| formula | space group | case | functional | remark | result | measured |
|---|---|---|---|---|---|---|
| molybdenum phosphide (MoP) | P-6m2 | - | r2SCAN meta-GGA | - | cell volume per atom 14.4 Å³ per atom | volume 14.35 Å³/atom (diffraction) |
| Sc4Nb3VSi4 | I-42m | - | DFT (PBEsol) | doubtful: the cell and its end members may not have kept one structure | enthalpy of mixing ΔH_mix from the P4/nmm end members ScNbSi and ScVSi 7.167 meV per atom | - |
| strontium plumbate (SrPbO3) | C2/m | - | r2SCAN meta-GGA | - | cell volume per atom 16.5 Å³ per atom | SrPbO3 (Pnma): volume 14.54 Å³/atom (diffraction) |
| Sc6Si2GeSe3 | C2/m | - | SG4 | - | electronic DOS in a window of about ±0.4 eV centered on the Fermi energy 0.309 states/eV per atom; enthalpy of mixing ΔH_mix from the R-3m end members Sc2GeSe and Sc2SiSe -0.036 meV per atom | - |
| SrGaSi | Pmmm | - | HSE12+SOC | - | electronic DOS in a window of about ±0.2 eV centered on the Fermi energy 0.280 states/eV per atom | - |
| phosphorus (P) | R-3m | at 2 GPa | rVV10 | - | cell volume per atom 22.8 Å³ per atom | P (Cmce) at ambient pressure: volume 19.03 Å³/atom (293 K, diffraction) |
| Li3NbSeTe3 | R3m | - | AM05 | - | cell volume per atom 26.2 Å³ per atom | - |
| monoclinic AlNbO4 | C2/m | - | PET-OMAD-S (machine-learned potential) | - | bulk elastic modulus 179 GPa | - |
| Ti3VCN | Imm2 | - | DFT (PBEsol) | - | electronic DOS in a window of about ±0.2 eV centered on the Fermi energy 0.495 states/eV per atom; G_H 109.1 GPa; Young's modulus (Voigt–Reuss–Hill average) 274.6 GPa; direction-averaged Drude plasma frequency 2.404 eV; ⟨ρλ⟩ (orientational average) 22.30 10⁻¹⁶ Ω m²; ν_H 0.258 | - |
| CaAl2S4 | Cccm | - | r2SCAN meta-GGA | - | formation energy per atom -1.65 eV/atom | - |
| Sc4HfTiIr6 | C2/m | - | DFT (PBEsol) | - | cell volume per atom 16.1 Å³ per atom | - |
| K5H4Cl | Immm | - | HSE06 hybrid DFT | - | calculated band gap 4.67 eV | - |
| Rb2AuH | R-3m | on the lattice of Cs2AuH | HSE06 hybrid DFT | - | mean nearest-neighbor separation 3.403 Å; mean Rb-site bond distance (CN = 6) 3.475 Å | - |
| LaAgMgCd4 | P4/mmm | - | HSE12s | without LO-TO splitting | highest phonon wavenumber at q = 0 (without LO–TO splitting) 190 cm^-1 | - |
| Tl4H4TeSe3 | P1 | - | r2SCAN+D3(BJ) | - | enthalpy of mixing ΔH_mix from the P-1 end members TlHSe and TlHTe 3.570 meV per atom | - |
| TiV3CN3 | Pm-3m | - | HSE06 hybrid DFT | - | minimum optical phonon frequency ω_min at the Γ point (imaginary modes negative) 189.6 cm^-1 | - |
| Mn5Rh | P-62m | - | MACE-MPA-0 (machine-learned potential) | - | formation energy per atom -0.07 eV/atom | - |
| CuAu2Ag6Sn3 | C2/m | - | SOGGA | - | electronic DOS in a window of about ±0.4 eV centered on the Fermi energy 0.303 states/eV per atom | - |
| Co2Pt2IrAl | P4mm | on the lattice of Co2Pt2NiAl | r2SCAN meta-GGA | - | mean nearest-neighbor separation 2.524 Å; mean Ir-site bond distance (CN = 12) 2.669 Å | - |
| Cu2CdSiS2Te2 | C2 | - | HSE06 hybrid DFT | - | cell volume per atom 23.5 Å³ per atom | - |
| RbNaMgSe2 | I-4m2 | - | PET-OMat-S (machine-learned potential) | - | formation energy per atom -1.14 eV/atom | - |
| CsRbNa2Se2 | P4mm | - | PET-OMat-S+D3(BJ) (machine-learned potential) | - | minimum optical phonon frequency ω_min at the Γ point (imaginary modes negative) 56.79 cm^-1; lattice thermal conductivity at 300 K, averaged over x, y and z 1.155 W/mK; lattice thermal conductivity perpendicular to the c axis at 300 K 1.313 W/mK; c-axis component of the lattice thermal conductivity tensor at 300 K 0.838 W/mK; directionally averaged lattice thermal conductivity at 300 K without isotope scattering 1.159 W/mK | - |
| Co4CuAgAl2 | Cmmm | +4.5% biaxial strain in the (001) plane | DFT (PBEsol) | - | electronic DOS in a window of about ±0.2 eV centered on the Fermi energy 1.226 states/eV per atom; spin polarisation near the Fermi level -74.05 %; largest single-site spin moment (m_max) 1.201 Bohr magnetons; energy relative to the unstrained structure 32.40 meV per atom; mean in-plane stress (negative in compression) 9.536 GPa | - |
| LaYRuPd | F-43m | - | DFT (PBEsol) | - | Debye temperature from elastic constants 200.2 K | - |
| Ni5Ag | P4/mmm | - | r2SCAN+SOC | - | calculated band gap 0.00 eV | - |
| LaYCu2O4 | P-3m1 | 1 + 1 superlattice | SevenNet-l3i5 (machine-learned potential) | - | G_H 26.72 GPa; Young's modulus (Voigt–Reuss–Hill average) 74.00 GPa; highest Γ-point phonon frequency of the simulation cell 714.6 cm^-1; ν_H 0.385 | - |
| Ca2PtSe | P4/mmm | - | TASK | - | effective mass of electrons 0.23 m_0 | - |
| indium vanadate-V | - | +3% biaxial strain in the (001) plane, other dimensions held | r2SCAN+rVV10 | - | energy relative to the unstrained structure 22.96 meV per atom; mean in-plane stress (negative in compression) 10.30 GPa | - |
| Ga2Sb2SeSTe4 | P2/m | - | rVV10 | - | cell volume per atom 29.0 Å³ per atom | - |
| Ni4BP | P4/mmm | - | SCAN | - | electronic DOS in a window of about ±0.2 eV centered on the Fermi energy 0.466 states/eV per atom | - |
| PdIn | Pm-3m | +2% biaxial strain in the (111) plane | PET-MAD-S 1.6 (machine-learned potential) | - | cell volume per atom 18.0 Å³ per atom | - |
| Ga2AlBN4 | R3m | - | r2SCAN meta-GGA | - | cell volume per atom 9.8 Å³ per atom | - |